RPBE run on w-BN [#186], (11-20) slab, 12.8 Å thin film (remark: doubtful: it includes the strain energy of another functional's geometry) finished: E_surf = 2.2 J/m2
PBE0@PBE run on CdI2-type HfS2, 2D slab, 1-layer finished: electron affinity (EA) = 4.4 eV
HSE06@PBE run on Mg2OsH6 [Fm-3m], (111) surface, 11.5 Å film finished: computed E_gap = 4.6 eV
DFT-PBEsol run on ordered TiGa0.5Al0.5 [#47], (110) slab, 9.2 Å thin film finished: work function = 4.4 eV
DFT-PBEsol run on NbTiO4 [#65], (100) slab, 13.2 Å thin film finished: ⟨dNN⟩ = 1.908 angstrom, slab thickness d between the centres of the outermost atoms = 12.79 angstrom, shortest nearest-neighbor distance = 1.812 angstrom
DFT-PBEsol run on TiWPd2Si4 [#123], Cd-on-Pd substitution (14-fold site), 1-in-8 replacement finished: lattice parameter a = 4.139 angstrom, c = 6.564 angstrom, mean distance between the dopant and its 14 nearest neighbours = 2.887 angstrom, relative change in volume per atom = 1.710 %
DFT (r2SCAN) run on CaLaCd2 [#225], neutral Ca-on-La antisite defect, 32-atom host supercell, chemical potentials taken from the elemental phases finished: formation energy = 0.3 eV
DFT-PBEsol run on ordered W0.5Mo0.5O3 [#103] finished: formation energy = -2.1 eV per atom
B3LYP+D4 run on ordered Mg0.5Zn0.5O [#156], neutral interstitial O, supercell of 36 atoms finished: computed maximum gap around the Fermi energy = 3.858 eV, computed electronic gap between occupied and empty levels = 3.858 eV [experimental value: Mg0.5Zn0.5O (alloy, P63mc): band gap 4.5 eV (film)]
DFT (LDA) run on ordered Si0.5Ge0.25Sn0.25 [#160], (11-20) slab, 4.1 Å slab, dangling bonds saturated with H finished: electron affinity (EA) = 3.2 eV
SevenNet-l3i5 (machine-learned potential) run on Fe3Co2Ni [#123] finished: VRH shear modulus G = 88.41 GPa, VRH-averaged elastic modulus E = 230.6 GPa, C11 = 247.8 GPa, C12 = 141.1 GPa, C13 = 182.6 GPa, C33 = 287.0 GPa
r²SCAN+D4 run on ordered InTe0.5Se0.5 [#160], 2D slab, 2-layer slab (remark: doubtful) finished: valence band maximum below the vacuum level = 5.3 eV
optB88-vdW run on Ti2CO2 [#119], 2D slab, 1-layer finished: electron affinity (EA) = 6.0 eV
DFT-PBEsol run on SnBiSbS4, 2D slab (remark: doubtful) finished: electron affinity (EA) = 5.2 eV
DFT-PBEsol run on MoSeTe [#160] finished: me* = 0.53 m_e
DFT-PBEsol run on polar orthorhombic ZrO2, (100) slab, 10.5 Å thin film (remark: doubtful: the cells may differ in a second way, such as a distortion that only some of them made, so their differences needn't come from the stated change) finished: computed E_gap = 3.5 eV [experimental value: ZrO2 (phase not stated): band gap 5.8 eV (gate oxide)]
PET-OMAD-S (machine-learned potential) run on ZrLi [#129], (100) slab, 9.0 Å thin film finished: E_surf = 1.2 J/m2
r²SCAN+SOC run on ThHg2, (11-20) slab, approximately 7 Å thick finished: mean density of states in a window of roughly ±0.2 eV centred on EF = 0.866 states/eV per atom
DFT-PBE run on ordered ScSbSe1.5Te1.5 [#6] finished: formation energy = -0.8 eV per atom
DFT (LDA) run on rutile GeO2, (110) slab, 12.5 Å thin film finished: valence band maximum below the vacuum level = 8.2 eV
DFT (r2SCAN) run on AgCd2CCl [#6], Ni-on-Ag substitution, 1-in-6 replacement finished: total spin magnetic moment of the cell = 1 μ_B, largest local spin magnetic moment μ_spin = 0.796 μ_B
DFT (r2SCAN) run on B1 RbCl, (001) slab, 16.7 Å thin film finished: valence band maximum below the vacuum level = 6.3 eV
hybrid DFT (HSE06) run on diamond cubic Si [#227], neutral vacancy, supercell of 32 atoms (remark: doubtful) finished: total spin magnetic moment of the cell = 0.500 μ_B, largest local spin magnetic moment μ_spin = 0.039 μ_B
PBE+D3(BJ) run on NaAlTe2 [#38] finished: lattice parameter a = 3.874 angstrom, b-axis lattice constant = 3.857 angstrom, c = 14.79 angstrom